Simulation summary

formula	symmetry	case	functional	remark	result	lab value
rhombohedral PbCd5Te5S	R3, rhombohedral	-	PBEsol+D3(BJ)	-	mixing enthalpy with respect to R3 PbCd5S6 and R3 PbCd5Te6 10.56 meV per atom	-
tetragonal ScHfTi2P2	I4mm, tetragonal	-	GGA-PBEsol	-	average volume per atom 16 Å3/atom	-
Hg3CdS2Se2	Cmm2	-	PET-OMAD-S (machine-learned potential)	-	shear modulus (VRH average) 13.83 GPa; modulus of elasticity (Hill average) 38.21 GPa; Poisson's ratio (Hill) 0.382; longitudinal sound velocity vl (polycrystalline) 3.163 km s⁻¹; transverse sound velocity vt of the polycrystalline aggregate 1.382 km s⁻¹; Debye characteristic temperature from elastic data 155.2 K	-
monoclinic Mg4TaNbN6	C2, monoclinic	-	r²SCAN	-	directionally averaged hole effective mass (harmonic mean) 0.525 mₑ; maximum zone-centre phonon frequency ω_max of the modelled cell 724.4 1/cm	-
orthorhombic Ga2Al3As3Sb2	Imm2, orthorhombic	-1.5% (001) biaxial strain	HSE	-	calculated smallest direct gap 1.437 eV; energy relative to the unstrained structure 3.913 meV per atom; mean in-plane stress σ∥ (positive = tensile) -1.678 GPa	-
CaIrO3-type magnesium metagermanate	-	-1% (010) biaxial strain	DD-RSH-CAM	-	calculated smallest direct gap 6.744 eV	unstrained MgGeO3 (Pbca): optical gap 5.68 eV (polycrystal, 295 K, diffuse reflectance)
rhombohedral Pb3Cd2S2Se3	R3m, rhombohedral	-	GGA-PBEsol	-	directionally averaged hole effective mass (harmonic mean) 0.424 mₑ	-
rhombohedral Sn2Pb3SeTe4	R3m, rhombohedral	-	DFT-LDA	doubtful: it includes the strain energy of another functional's geometry	formation energy from the elements -0.4 eV atom⁻¹	-
orthorhombic FeAl2	Fmmm, orthorhombic	-	r²SCAN	doubtful	average volume per atom 15 Å3/atom	-
monoclinic Na2LaBiTeS3	Pm, monoclinic	-	GGA-PBEsol	without LO-TO splitting	highest-frequency Γ mode without LO–TO splitting 244 1/cm	-
Sr4N2HBr	R-3m	-	GGA-PBEsol	without LO-TO splitting	highest-frequency Γ mode without LO–TO splitting 747 1/cm	-
trigonal RbNiSbF6	P3, trigonal	-	r²SCAN	without LO-TO splitting	highest-frequency Γ mode without LO–TO splitting 472 1/cm	-
tetragonal MoRh	P4/mmm, tetragonal	-	r²SCAN	-	D_calc 11.35 g/cm3; mean nearest-neighbour distance 2.732 angstrom; lattice constant a 2.732 angstrom; lattice parameter c 3.898 angstrom; mean bond length between the Rh site and its 12 nearest neighbours 2.740 angstrom	-
tetragonal La2NiPd	P4/mmm, tetragonal	-	HSE12s	doubtful	average band velocity magnitude at EF 5.425 10⁵ m/s	-
Sn2ZrS2Se4	P-3m1	on the lattice of Sn2TiS2Se4	r2SCAN+rVV10	-	minimum optical phonon frequency ω_min at the Γ point (imaginary modes negative) 21.08 1/cm	-
orthorhombic SrPtO3	Cmcm, orthorhombic	-	r²SCAN	-	Debye characteristic temperature from elastic data 422.4 K	-